RPA@r²SCAN predicts that arsenic pentaselenide (As$_2$Se$_5$) (C2/m, #12) (remark: doubtful: it includes the strain energy of another functional's geometry) has a ΔE$_f$ of -0.02 eV/atom. DFT-PBEsol predicts that HgInSbSe (R3m, #160) has a cell volume per atom of 32.0 Å³ per atom. PBEsol0 gives C$_8$H$_7$ClO$_2$Ru (P$\bar{1}$, #2) a calculated energy gap of 4.78 eV. PET-OMat-S (machine-learned potential) gives Li$_2$CdSTe (P3m1, #156) a ΔE$_f$ of -0.88 eV/atom. DFT (r2SCAN) gives Li$_8$Sn (I4/mmm, #139) a mean density of states in a window of roughly ±0.2 eV centred on E$_F$ of 0.335 states/eV per atom. rMS-RPBEl predicts that BaWAs$_3$ (C2/m, #12) (remark: doubtful: it includes the strain energy of another functional's geometry) has a ΔE$_f$ of -0.26 eV/atom. DFT (LDA) gives MgIn$_2$Se$_2$Te$_2$ (C2, #5) (remark: doubtful) a hole effective mass (harmonic mean over directions) of 0.250 m0. hybrid DFT (HSE06) gives Cs3Ag2Cl3IBr (I-4m2) a length of lattice vector a of 5.365 Å, a cell parameter along the c axis of 27.73 Å, a D$_{calc}$ of 3.859 g cm⁻³ and a mean NN distance of 3.016 Å. LDA+SOC predicts that a sheet of HfSSe has a calculated direct gap E$_g$,dir of 1.288 eV. rVV10 predicts that carbon disulfide (CS$_2$) (P4$_2$/mnm, #136) ((001)-plane biaxial strain: +0.75%) has an electron band mass of 1.03 m0. SevenNet-0 (machine-learned potential) predicts that LiAuH$_2$ (R$\bar{3}$m, #166) (remark: without LO-TO splitting) has a highest optical phonon frequency at Γ of 1959 cm^-1. SCAN predicts that Hf$_3$Zr$_3$PdSb$_2$ (P$\bar{6}$2m, #189) (biaxially strained by +4.5% in the (0001) plane, cell otherwise fixed) has a mean density of states in a window of roughly ±0.2 eV centred on E$_F$ of 0.559 states/eV per atom. DFT (r2SCAN) gives M-gadolinium niobate ((001)-plane biaxial strain: +3%) a highest spin moment of any atom of 6.940 μB, a strain energy per atom of 8.132 meV per atom and an average in-plane normal stress (+ tensile, − compressive) of 2.462 GPa. r²SCAN+rVV10 gives Co$_2$HfSi$_2$ (I4/mmm, #139) (+2% uniaxial strain parallel to [110]) a mean density of states in a window of roughly ±0.2 eV centred on E$_F$ of 0.490 states/eV per atom. DFT-PBEsol predicts that CrAsSiO (Pmmn, #59) (UUDD spin arrangement) has a mean density of states in a window of roughly ±0.4 eV centred on E$_F$ of 0.304 states/eV per atom, a highest spin moment of any atom of 3.333 μB and an energy relative to the ferromagnetically initialized state of -57.45 meV per Cr atom. DFT-PBEsol gives Sc$_3$Au$_2$Zn$_4$ (C2/m, #12) a ΔE$_f$ of -0.56 eV/atom. SevenNet-0+D3(BJ) (machine-learned potential) gives C2F6Hg2O6S2 (P-1) (at 1.5 GPa) a cell volume per atom of 13.6 Å³ per atom. In the lab, C2F6Hg2O6S2 (P-1) at ambient pressure shows a volume of 15.53 Å³/atom (diffraction). r²SCAN+D3(BJ) gives xenon (Xe) (P6$_3$/mmc, #194) (P = 1.5 GPa) a compression modulus of 12 GPa. As measured, Xe (solid, Fm-3m) at ambient pressure has a bulk modulus of 3.6 GPa (low-temperature solid). DFT (LDA) predicts that HfTa$_2$Si$_2$ (P4/mbm, #127) (remark: doubtful: it includes the strain energy of another functional's geometry) has a ΔE$_f$ of -0.71 eV/atom. DFT (r2SCAN) gives LuCoNiAs$_2$ (P4/nmm, #129) a mean density of states in a window of roughly ±0.2 eV centred on E$_F$ of 0.444 states/eV per atom. hybrid DFT (HSE06) gives Ba$_2$LaNbO$_6$ (C2/m, #12) a calculated energy gap of 4.61 eV. r²SCAN+SOC gives Ti$_3$Sn (Pm$\bar{3}$m, #221) ((001)-plane biaxial strain: -1.6%) a cell volume per atom of 17.8 Å³ per atom. DFT (LDA) predicts that cuprokalininite (copper thiochromite) (input structure in space group I41/amd) has a net spin moment of 0.71 Bohr magnetons per atom. Measurements on CuCr2S4 (Fd-3m) find a saturation moment per atom of 0.657 μB (spinel, 4.5 K). rVV10 gives CH$_3$N$_3$O$_2$Se (P$\bar{1}$, #2) (P = 8 GPa) a calculated energy gap of 2.94 eV. hybrid DFT (HSE06) gives ScAg5 (C2/m) (+2% biaxial strain in the (010) plane) a mean density of states in a window of roughly ±0.2 eV centred on E$_F$ of 0.409 states/eV per atom and an average in-plane normal stress (+ tensile, − compressive) of 0.905 GPa. DFT (r2SCAN) gives Mg3WN4 (C2/m) (-0.5% biaxial strain in the (001) plane) a hole effective mass (harmonic mean over directions) of 0.775 m0, a strain energy per atom of 0.328 meV per atom and an average in-plane normal stress (+ tensile, − compressive) of -0.720 GPa. PBEsol+SOC predicts that TiIrCoCu (F$\bar{4}$3m, #216) (lattice parameters set to TiIrCoAl values) has a net spin moment of 0.15 Bohr magnetons per atom. SevenNet-0 (machine-learned potential) predicts that CSi$_5$ (R32, #155) ((0001)-plane biaxial strain: +1%) has a cell volume per atom of 16.6 Å³ per atom. r²SCAN+D3(BJ) predicts that C$_{10}$H$_{10}$Br$_6$IN$_2$P (C2/m, #12) has a ΔE$_f$ of -0.17 eV/atom. DFT (LDA) predicts that Rb2SnCl4I2 (I4/mmm) has a median photon energy hν for optical transitions of 7.038 eV. PET-OMat-S (machine-learned potential) gives MnCo7 (Im-3m) a shear modulus (VRH average) of 45.90 GPa, an E$_{Hill}$ of 125.6 GPa, a C$_{11}$ of 167.6 GPa, a C$_{12}$ of 155.4 GPa, a C$_{44}$ of 125.4 GPa and a Hill-averaged Poisson ratio of 0.369. SevenNet-0 (machine-learned potential) predicts that sulphur dioxide (SO$_2$) (P4$_2$/mnm, #136) (remark: doubtful: it includes the strain energy of another functional's geometry) has a ΔE$_f$ of -0.04 eV/atom.